SevenNet-0 (machine-learned potential) predicts that CsTiSSe (Pmm2) (remark: without LO-TO splitting) has a top optical phonon of 304 cm-1.

GGA-PBEsol gives Hf3ZrO8 (Cmmm) an energy of formation of -3.6 eV/atom.

GGA-PBE predicts that cubic CaRuO$_{3}$ has a volume of 12 Å³/atom. Experimentally, CaRuO3 (Pnma) has a volume of 11.29 Å³/atom (diffraction).

rev-vdW-DF2 gives cubic perovskite SrTaO3 (Pm-3m) a shear modulus (Hill average) of 88.48 GPa, a Young's modulus (Hill average) of 230.0 GPa, an elastic constant C11 of 391.0 GPa, an elastic constant C12 of 91.93 GPa, an elastic constant C44 of 61.38 GPa and a Poisson's ratio (Hill average) of 0.300.

WC predicts that Au2 Bi1 (P6$_{3}$/mmc, hexagonal) (at 1.5 GPa) has a density of states within about 0.2 eV of the Fermi level of 0.364 states/eV per atom.

r²SCAN gives Ag4 Ca1 P1 Sb1 (R3m, rhombohedral) (remark: doubtful: it includes the strain energy of another functional's geometry) an energy of formation of -0.3 eV/atom.

GGA-PBE predicts that KLuS2 (R-3m) (at 1 GPa) has a change in volume of -2.080 %.

rigid-ion Morse (force field) predicts that TiSiO4 (Fmmm) has a volume of 21 Å³/atom.

PET-OMat-S (machine-learned potential) gives Co12 Ta1 Ti1 W2 (Amm2, orthorhombic) (-1.5% biaxial strain parallel to (001)) a volume of 11 Å³/atom.

GGA-PBE gives Hf2 K1 O6 Y1 (Fm$\bar{3}$m, cubic) (same cell size and shape as KLaHf$_{2}$O$_{6}$) a mean electron mass of 0.55 m_e.

r²SCAN predicts that ordered ZnS$_{0.5}$Te$_{0.5}$ (Cm, monoclinic) has an energy of formation of -0.7 eV/atom.

GGA-PBEsol predicts that N3 Nb1 Ta2 (P$\bar{6}$2m, hexagonal) ([0001] axis strained by +3%, remaining dimensions unchanged) has a mean distance to the nearest neighbour of 2.085 Å, a shortest distance from Ta to its first shell of neighbours of 2.034 Å and a longest distance from Ta to its first shell of neighbours of 2.178 Å.